Computed values

Crystal; Symmetry; Case; Method; Remark; Result; measured
PuCl3; P63/m; (0001) surface, 6.2 Å film; r2SCAN; doubtful: the cell isn't fully relaxed; workfunction 5.15 eV; -
HfZrTi2S8; -; substitutional Sb impurity at the Ti site (Sb_Ti) in a sheet, 1 in 6; PBEsol; doubtful; substitution energy E_sub 3.64 eV; -
HfTa2Sn; P21/m; -; PBEsol; -; "length of lattice vector a 4.334 Å; b 3.644 Å; c-axis length 10.26 Å; ρ_calc 13.86 g cm⁻³; mean nearest-neighbor separation 2.847 Å; mean interatomic distance between tantalum and its 8 nearest neighbouring atoms 2.874 Å"; -
Nb5In; P4/mmm; -; HISS; -; calculated energy gap 0.00 eV; -
Sn2O3; R-3; sheet, 1 layer; LDA; -; EA 2.67 eV; -
chalcopyrite AgInSe2; I-42d; Tl substituting for In, 1 in 8; PET-OMat-S (machine-learned potential); -; substitution energy E_sub 0.93 eV; -
Mn3Ru3ZnP4; P-6m2; substitutional Se impurity at the P site (Se_P) (9-fold site), 1 in 12; vdW-DF2; -; "DOS near EF (about ±0.4 eV) 0.717 states/eV per atom; spin polarisation of the electronic states near the Fermi level -11.88 %; total spin moment ms of the cell 19.23 μ_B; maximum local spin moment 2.212 μ_B"; -
TlHBr2; -; film, in (100) orientation,, about 7 Å thick (on the ordered crystal's own axes), with I for the outermost Br; HISS+SOC; -; EA 3.17 eV; -
FeCr2S4; C2/m; (001) surface, 10.2 Å film; HSE06; -; calculated energy gap 0.00 eV; -
ZnGeN2; R3m; (11-20) surface, 8.0 Å film; HSE06; -; calculated direct band gap 1.416 eV; bulk ZnGeN2 (Pna21): band gap 3.2 eV (powder, diffuse reflectance at room temperature)
Cd3SSeTe; Cc; -; PBEsol; -; volume per atom 28.7 A^3/atom; -
MnHfF6; Fm-3m; -; r2SCAN; -; maximum local spin moment 4.450 μ_B; -
Ba2CaTaO6; C2/m; neutral missing Ba atom (v_Ba), 30-atom cell, from the pure elements; HSE06; doubtful: it includes the strain energy of another functional's geometry; ΔEf 10.40 eV; -
BaSc2HfO6; Pmc2_1; neutral missing Sc atom (v_Sc), 40-atom cell, from the pure elements; rMS-RPBEl; doubtful: it includes the strain energy of another functional's geometry; ΔEf 11.50 eV; -
Sr2CoPtO6; I4/m; -; HISS; -; maximum local spin moment 2.424 μ_B; -
beta-Mg2SiO4; -; substitutional Fe impurity at the Mg site (Fe_Mg) (site 2 of 3), 1 in 16; r2SCAN; -; "total spin moment ms of the cell 4 μ_B; maximum local spin moment 3.485 μ_B"; -
Ti3Co2Cu(11-20); P-3m1; 8.4 Å film; SevenNet-0 (machine-learned potential); -; surface energy σ 1.25 J m⁻²; -
RbKSe5(0 1 0); Cm; 21.0 Å film; HSE06; -; "mean nearest-neighbor separation 2.649 Å; distance between the top and bottom atomic planes of the slab 21.03 Å; minimum distance between any two atoms 2.326 Å"; -
La2Hf3O9; I23; substitutional In impurity at the Hf site (In_Hf), 1 in 6; r²SCAN+D3(BJ)-ATM; -; "total spin moment ms of the cell 1 μ_B; maximum local spin moment 0.449 μ_B"; -
ScHfPt4Al2; P-6m2; substitutional Nb impurity at the Hf site (Nb_Hf), 1 in 4; HSE06; -; DOS near EF (about ±0.4 eV) 0.384 states/eV per atom; -
Pd8Bi3P; Cm; -; r2SCAN; -; DOS near EF (about ±0.4 eV) 0.369 states/eV per atom; -
Heusler Co2MnGa; Fm-3m; -; r2SCAN; -; "total spin moment ms of the cell 34.8 μ_B; maximum local spin moment 2.978 μ_B"; ordered moment 3 μB (L21, for Mn)
CsGaBr4; Pnma; -; AM05; -; volume per atom 41.8 A^3/atom; -
Mo2Zn; -; film, in (10-10) orientation,, about 12 Å thick ({211} on the underlying cubic axes), with Nb for the outermost Mo; PBEsol; -; "DOS near EF (about ±0.2 eV) 0.719 states/eV per atom; spin polarisation of the electronic states near the Fermi level 1.35 %; maximum local spin moment 0.038 μ_B"; -